Calculated properties

With PBEsol, we obtain for the (11-20) surface of Si2CGe (space group P3m1) (5.2 Å film) a WF of 4.66 eV.
Calculations on In2NAs (space group Pmc21) with RPBE yield a density of states N(E) averaged over approximately EF ± 0.4 eV of 0.072 states/eV per atom.
Calculations on orthorhombic CuCoSi2 (space group Pmc21) with PET-OMat-S (machine-learned potential) (remark: doubtful: it relaxed to a cell whose proportions differ from the given one's by over 8%) yield a ΔHf of -0.23 eV/atom.
Calculations on a neutral Al vacancy in zinc-blende AlP (space group F-43m) (32-atom cell) with HSE03 yield a calculated maximum gap around the Fermi energy of 1.070 eV, a calculated E_gap (HOMO-LUMO) of 0.556 eV and a maximum local spin moment of 0.282 Bohr magnetons. When undoped AlP (F-43m) is measured, the band gap is 2.45 eV (300 K).
Calculations on a (110)-oriented film of K2SiF6 (roughly 12 angstroms thick) with HSE06 yield an EA of 1.29 eV.
With PBEsol, we obtain for the (100) surface plane of tetragonal AgLaOS (space group P4/nmm) (12.3 Å thick film) (remark: doubtful: it includes the strain energy of another functional's geometry) a surface formation energy of 1.05 J/m².
Calculations on the (111) surface plane of α-CaF2 (9.6 Å thick film) with PBE yield a calculated VBM–CBM gap of 6.58 eV. Experiment gives bulk CaF2 (Fm-3m) a band gap of 11.92 eV.
Calculations on the (010) surface plane of monoclinic AlBN2 (space group Cm) (4.0 Å thick film) with PBE (remark: doubtful: it includes the strain energy of another functional's geometry) yield a surface formation energy of 2.55 J/m².
With HSE06@PBE, we obtain for monoclinic BiSb3Se2Te4 (space group Pm) (remark: doubtful: the step to a band edge, which was taken from another method's bands, may not hold here) a calculated VBM–CBM gap of 0.00 eV.
With MACE-MPA-0 (machine-learned potential), we obtain for V_Nb× (next to 6 S) in hexagonal NbSSe (space group P-6m2) (relative to the pure elements, supercell of 24 atoms) (remark: doubtful: it includes the strain energy of another functional's geometry) a formation enthalpy of 5.34 eV.
With r²SCAN, we obtain for costibite (CoSbS) (remark: doubtful) a density of states N(E) averaged over approximately EF ± 0.2 eV of 0.086 states/eV per atom.
Calculations on a nanosheet of rhombohedral BiI3 (2 layers thick) with HSE06 yield a calculated VBM–CBM gap of 3.14 eV. As measured, BiI3 (6-layer polytype, R-3) has a band gap of 2.8 eV (film, 1 layer, scanning tunnelling spectroscopy).
With rSCAN, we obtain for Pb_In (site 1 of 5) in trigonal AlIn5N6 (space group P3m1) (1 in every 15 substituted) (remark: doubtful: it includes the strain energy of another functional's geometry) a ΔE_sub of 2.12 eV.
With Stillinger-Weber (force field), we obtain for monoclinic Zn2Hg2CdTe5 (space group Cm) a volume of 31.5 Å3/atom.
With LDA, we obtain for trigonal ordered MoS1.75Se0.25 (space group P3m1) (remark: doubtful: it includes the strain energy of another functional's geometry) a ΔHf of -1.05 eV/atom.
Calculations on V_Na× (next to 6 Cl) in hexagonal Na3Cl2Br (space group P-6m2) (simulation box of 24 atoms) with LDA (remark: doubtful: the moment doesn't fit the electron count, so bands are partly filled on this k-mesh) yield a net spin magnetization integrated over the cell of 0.566 Bohr magnetons and a maximum local spin moment of 0.098 Bohr magnetons.
With PBEsol, we obtain for the (100) surface plane of monoclinic Cu2NbTi (space group P2/m) (4.8 Å thick film) a WF of 4.14 eV.
With HSE06+D3(BJ), we obtain for monoclinic Bi2Sb2Se3Te3 (space group Cm) a calculated VBM–CBM gap of 0.37 eV.
Calculations on In4ScAlN6 (space group Cm) with PBE yield an electron effective mass of 0.15 m_0.
Calculations on a neutral Te-on-Se antisite (site 3 of 4) in WSeTe (space group P3m1) (36-atom cell) with rev-vdW-DF2 yield an average outward displacement of the defect's nearest neighbors of 0.105 Å and a maximum host-atom displacement of 0.105 Å.
Calculations on a nanosheet of 1T-GeI2 (3 layers thick) with r2SCAN+rVV10 yield a calculated minimum direct band gap of 2.375 eV. Experimentally, bulk GeI2 (P-3m1) has a band gap of 2.59 eV (optical measurement).
With GFN1-xTB (tight binding), we obtain for Mo_S× (next to 3 Mo) in hexagonal MoTiS4 (space group P-6m2) (simulation box of 24 atoms) (remark: doubtful: it relaxed to a cell whose proportions differ from the given one's by over 8%) a density of states N(E) averaged over approximately EF ± 0.4 eV of 0.526 states/eV per atom.
Calculations on monoclinic AgAu3Pd2 (space group C2/m) with r2SCAN+rVV10 (remark: doubtful: it includes the strain energy of another functional's geometry) yield a ΔHf of -0.09 eV/atom.
With PBE, we obtain for the (100) surface plane of FeB-type TiSi (9.7 Å thick film) a WF of 2.96 eV.
With PW91, we obtain for the (0001) surface of alpha-quartz SiO2 (space group P3221) (9.1 Å film) an EA of 4.68 eV. Experimentally, SiO2 (amorphous) has an electron affinity of 0.9 eV (300 K, approximate).
With PET-OMAD-S+D3(BJ) (machine-learned potential), we obtain for orthorhombic Al3In2PAs4 (space group Imm2) a minimum optical phonon frequency ω_min at the Γ point (imaginary modes negative) of 44.09 cm^-1.
With r2SCAN+rVV10, we obtain for the (001) surface plane of tetragonal AgTa (space group P4/nmm) (18.1 Å thick film) (remark: doubtful: it includes the strain energy of another functional's geometry) a surface formation energy of 4.34 J/m².
Calculations on O_N (next to 6 Hf) in cubic InHf3N4 (space group Pm-3m) (1 in every 16 substituted) with PBE yield a density of states N(E) averaged over approximately EF ± 0.4 eV of 0.270 states/eV per atom.
Calculations on orthorhombic ZnHg2Te3 (space group Imm2) with PBE yield a volume of 34.0 Å3/atom.
Calculations on the (110) surface plane of orthorhombic ordered Zr0.5Ti0.5Si2 (space group F222) (8.6 Å thick film) with optB88-vdW yield a density of states N(E) averaged over approximately EF ± 0.2 eV of 0.641 states/eV per atom.
With r²SCAN, we obtain for a sheet of GeBi2Te4 (under +1% of biaxial strain in its plane) an EA of 4.21 eV.
Calculations on the (100) surface plane of tetragonal ZrCo2Si2 (space group I4/mmm) (3.7 Å thick film) with PBE yield a WF of 4.63 eV.